[PBE+D3(BJ)] GaS in P6₃mc, No. 186, +1.12% shear deformation between [11̄00] and [112̄0] (remark: without LO-TO splitting): highest optical phonon frequency at Γ = 358 cm^-1 [measured: unstrained GaS (hexagonal layered, P63/mmc): highest zone-centre phonon = 360 cm⁻¹ (300 K, Raman spectroscopy)]
[PBEsol] InAs in Pa3̄, No. 205 (remark: without LO-TO splitting): highest optical phonon frequency at Γ = 214 cm^-1 [measured: InAs (F-43m): highest zone-centre phonon = 221.8 cm⁻¹ (polycrystal, 295 K, micro-Raman)]
[SevenNet-l3i5 (machine-learned potential)] TiScO₃ in R3c, No. 161 (remark: without LO-TO splitting): highest optical phonon frequency at Γ = 540 cm^-1
[LDA] KZn₂Al₂ in I4/mmm, No. 139 (remark: without LO-TO splitting): highest optical phonon frequency at Γ = 285 cm^-1
[PET-OMat-S (machine-learned potential)] VSiCSn in Pmm2, No. 25 (remark: not the ground state; without LO-TO splitting): highest optical phonon frequency at Γ = 798 cm^-1
[PBEsol] orthorhombic MgSiN2 in Pna21, +2.4% biaxial strain in the (010) plane, other dimensions held (remark: without LO-TO splitting): highest optical phonon frequency at Γ = 904 cm^-1 [measured: unstrained MgSiN2 (wurtzite-derived orthorhombic, Pna21): highest zone-centre phonon = 1026 cm⁻¹ (powder, Raman)]
[vdW-DF-cx] MgI₂, atomically thin sheet (remark: without LO-TO splitting): highest optical phonon frequency at Γ = 303 cm^-1
[GFN1-xTB (tight binding)] anatase TiO₂ in I4₁/amd, No. 141 (remark: without LO-TO splitting): highest optical phonon frequency at Γ = 536 cm^-1 [measured: highest zone-centre phonon = 639 cm⁻¹ (anatase, powder, Raman)]
[PET-MAD-S 1.6+D3(BJ) (machine-learned potential)] YAl₂N₃ in P3̄m1, No. 164 (remark: without LO-TO splitting): highest optical phonon frequency at Γ = 762 cm^-1
[PBEsol+D3(BJ)-ATM] alpha-quartz SiO₂ in P3₂21, No. 154, under biaxial strain of +3% in the (0001) plane, other dimensions fixed (remark: without LO-TO splitting): highest optical phonon frequency at Γ = 1137 cm^-1 [measured: unstrained SiO2 (P3221): highest zone-centre phonon = 1157 cm⁻¹ (1.5 K, infrared reflectivity fit)]
[PBEsol] zinc-blende ZnS, +1.6% uniaxial deformation along [111] (remark: without LO-TO splitting): highest optical phonon frequency at Γ = 278 cm^-1 [measured: unstrained ZnS (F-43m): highest zone-centre phonon = 277 cm⁻¹ (Raman scattering at room temperature)]
[Stillinger-Weber (force field)] WSTe, sheet, +1% biaxial strain in its plane (remark: without LO-TO splitting): highest optical phonon frequency at Γ = 484 cm^-1
[PET-OMat-S (machine-learned potential)] Cs2LiInCl4 in P4mm (remark: without LO-TO splitting): highest optical phonon frequency at Γ = 335 cm^-1
[PBEsol] InBNP in P3m1, No. 156, under biaxial strain of -2.4% in the (0001) plane, other dimensions fixed (remark: without LO-TO splitting): highest optical phonon frequency at Γ = 959 cm^-1
[SevenNet-l3i5 (machine-learned potential)] AuNiPdSn in P3m1 (remark: without LO-TO splitting): highest optical phonon frequency at Γ = 233 cm^-1
[r2SCAN] Ga8As7P in P3m1, -2.4% biaxial strain in the (0001) plane (remark: without LO-TO splitting): highest optical phonon frequency at Γ = 375 cm^-1
[PBEsol] SiGeO₄ in I4₁md, No. 109, ε = +2% along [001], all other strain components zero (remark: without LO-TO splitting): highest optical phonon frequency at Γ = 856 cm^-1
[SevenNet-l3i5 (machine-learned potential)] Ta₄AlTe₈ in F4̄3m, No. 216 (remark: without LO-TO splitting): highest optical phonon frequency at Γ = 278 cm^-1
[PET-OMAD-S (machine-learned potential)] NaZnAs in P4/nmm, No. 129 (remark: without LO-TO splitting): highest optical phonon frequency at Γ = 223 cm^-1
[SevenNet-0 (machine-learned potential)] SnGe₈Si in Cm, No. 8 (remark: without LO-TO splitting): highest optical phonon frequency at Γ = 314 cm^-1
[PBE+D3(BJ)] moncheite (PtTe₂) (remark: without LO-TO splitting): highest optical phonon frequency at Γ = 170 cm^-1
[PBE] Mg₂PCl in R3m, No. 160, under biaxial strain of +2.4% in the (0001) plane, other dimensions fixed (remark: without LO-TO splitting): highest optical phonon frequency at Γ = 383 cm^-1
[PBE] LaScO3 in P3m1 (remark: without LO-TO splitting): highest optical phonon frequency at Γ = 569 cm^-1
[RPBE] Mg₂CdZnSe₄ in R3̄m, No. 166 (remark: without LO-TO splitting): highest optical phonon frequency at Γ = 298 cm^-1